Computed values

L10 NiFe (P4/mmm), +2% biaxial strain in the (110) plane by PBEsol -> lattice constant a 2.460 Å, lattice constant c 3.605 Å, density 8.731 g/cm³, mean distance to the nearest neighbour 2.460 Å, shortest distance from Ni to its first shell of neighbours 2.460 Å, longest distance from Ni to its first shell of neighbours 2.533 Å [experimental value: unstrained NiFe (P4/mmm): a = 2.533, c = 3.582 Å (diffraction); unstrained NiFe (tetrataenite, P4/mmm): density = 8.275 g/cm³ (calculated from cell)]
ordered Zr0.75Ti0.25O2 (P-4m2, No. 115) by PBEsol -> volume 10.7 Å³ per atom
CoFe3 (P4/mmm, No. 123), under biaxial strain of -0.75% in the (001) plane by MACE-MPA-0 (machine-learned potential) -> volume 11.7 Å³ per atom
PbSnOBr2 (Immm) by PBEsol -> hole mass (harmonic mean over directions) 0.654 m_e
ZrTaGe2 (R-3m, No. 166) by PBE -> lowest optical phonon at the zone centre (negative if imaginary) 119.7 cm⁻¹
ordered In1.5Al0.5O3 (R-3, No. 148), ordered, space group R3, 12% unlike pairs by PBEsol -> mean electron effective mass 0.20 electron masses
barium monogermanide (BaGe) (Cmcm, No. 63), in the BaPb lattice by LDA (remark: doubtful) -> mean Fermi velocity 4.723 10⁵ m/s
CoBi2FeO6 (C2/m, No. 12) by PBEsol -> density 9.364 g/cm³, mean distance to the nearest neighbour 1.973 Å, lattice constant a 5.547 Å, lattice constant b 5.319 Å, lattice constant c 7.558 Å, β of the conventional cell 90.11 °
In4Sb3Bi (P-4m2, No. 115) by PBE -> computed band gap 0.00 eV
In2GeSnO7 (Cm, No. 8) by SevenNet-0 (machine-learned potential) -> lowest optical phonon at the zone centre (negative if imaginary) 71.88 cm⁻¹
Tl3MnF6 (R-3, No. 148) by r2SCAN -> largest spin moment on one atom 4.590 μB
zinc oxide (ZnO), shear strain of +5.4% between the [0001] and [11-20] directions by PBE (remark: doubtful) -> static dielectric constant 11.4 [experimental value: unstrained ZnO (P63mc): static permittivity = 9.26]
ordered Hg0.75Zn0.25Te (P-4m2, No. 115), under biaxial strain of +2.4% in the (001) plane by r2SCAN (remark: without LO-TO splitting) -> highest zone-center phonon frequency 163 cm⁻¹
Li2Mg2CS (P4mm, No. 99) by WC (remark: doubtful) -> hole mass (harmonic mean over directions) 1.218 m_e
wurtzite GaP (P63mc), -2.4% uniaxial strain along [0001] by GW (G0W0 from PBE) -> computed band gap 1.75 eV [experimental value: GaP (P63mc): band gap = 2.19 eV (nanostructure, film, 10 K, photoluminescence excitation)]
cubic PbVO3 by PBE -> density of states within about 0.2 eV of the Fermi level 0.383 states/eV per atom
CsPbI3 (Amm2) by PBEsol -> density 5.077 g/cm³, mean distance to the nearest neighbour 3.304 Å, lattice constant a 6.373 Å, lattice constant b 12.16 Å, lattice constant c 12.16 Å, shortest distance from Pb to another atom 3.153 Å
Si5CGe4 (R3m, No. 160), +3% strain along the [1-100] axis, no transverse cell relaxation by PBEsol -> density of states within about 0.2 eV of the Fermi level 0.072 states/eV per atom, energy relative to the unstrained cell 7.578 meV/atom, uniaxial stress, positive in tension 4.089 GPa
Mn2NiAuSb2 (R3m), -1% biaxial strain in the (0001) plane by PBE -> volume 19.5 Å³ per atom
SnGe2Si3N8 (Pm) by SCAN -> computed smallest direct gap 3.106 eV
BST50 (BaSrTi2O6) (P4/mmm, No. 123), under biaxial strain of +1.5% in the (100) plane by r²SCAN+rVV10 -> mean electron effective mass 0.63 electron masses
In4ScAl3N8 (Cm, No. 8) by PET-MAD-S 1.6 (machine-learned potential) -> volume 13.3 Å³ per atom
lithium metaborate (LiBO2) (P21/c, No. 14), uniaxial strain ε = -1.5% along [001] by HSE06@PBE -> computed band gap 7.58 eV [experimental value: unstrained LiBO2 (P21/c): optical gap = 7.56 eV (vacuum-UV transmission cutoff)]
hexagonal barium bromide (P-62m, No. 189) by HSE06@PBE -> computed band gap 4.97 eV